According to SevenNet-0 (machine-learned potential), tetragonal strontium tin titanium oxide Sr2SnTiO6 (No. 123) (initial structure: P4mm) has a ΔE (vs. P4/mmm phase) of 0.00 meV per atom.
Experiment gives YNbO4 (monoclinic fergusonite, C2/c) at ambient pressure a band gap of 4.55 eV (powder, UV-vis diffuse reflectance). According to PBE0@PBE, orthorhombic yttrium niobium oxide YNbO4 (No. 65) (under an applied pressure of 2.5 GPa) has a calculated band gap E_g of 5.00 eV.
According to DFT (PBEsol), MgZn3Se2Te2 (P3m1) (+2.4% biaxial strain in the (0001) plane) has an out-of-plane strain normal to (0001) of -1.508 %.
At the DFT (PBE) level, cubic AsSe (No. 225) (keeping the AsTe lattice) (remark: doubtful) shows a density of states N(E) averaged over approximately E_F ± 0.2 eV of 0.790 states/eV per atom and an average electron speed at the Fermi level of 10.96 10⁵ m/s.
At the DFT-LDA level, rhombohedral AsBrCd2 (No. 166) shows a compression modulus of 56 GPa.
At the PET-MAD-S 1.6 (machine-learned potential) level, monoclinic ordered Hf0.25Ti0.75Si (No. 11) (P21/m ordered phase, 40% dissimilar pairs) shows a formation energy from the elements of -0.80 eV atom⁻¹.
According to DFT (PBEsol), WCu (P4/nmm) has a density of states N(E) averaged over approximately E_F ± 0.2 eV of 0.534 states/eV per atom, an average electron speed at the Fermi level of 3.972 10⁵ m/s, a direction-averaged Drude plasma frequency of 4.716 eV, a bare in-plane plasma frequency ω_p,ab of 5.119 eV, a Drude plasma energy ħω_p along the c axis of 3.783 eV and a direction-averaged resistivity scaling figure of merit (ρ_0λ) of 11.93 10⁻¹⁶ Ω m².
At the r2SCAN meta-GGA level, monoclinic AsF2MnO2 (No. 15) shows a net spin moment of 0.67 μB per atom.